First-principles data

aluminum tantalum nitride Al3Ta3N8 in P-6, at p = 15 GPa; LDA; average volume per atom 12 Å^3/atom
Cr3Si-type Mo3Pt; PBEsol; average volume per atom 15 Å^3/atom [experiment: volume = 15.50 Å³/atom (diffraction)]